Calculated properties

## BaCaTi2O6 [Amm2], -1.5% biaxial strain in the (001) plane, other dimensions held
r2SCAN results
conduction-band effective mass: 0.66 m₀

## orthorhombic Ta2O5 [Pbam]
HSE06@PBE results
calculated minimum vertical band gap: 4.770 eV
measured: Ta2O5 (Amm2): band gap = 4.0 eV (powder, diffuse reflectance)

## orthorhombic CuGaPCl [I212121]
GLLB-SC results
hole effective mass (harmonic mean over directions): 0.553 m₀

## zinc-blende Si0.5Ge0.5, +3.38% [110]/[001] shear strain
AM05 results
lowest optical-branch frequency at the BZ center (negative for an imaginary mode): 405.6 cm^-1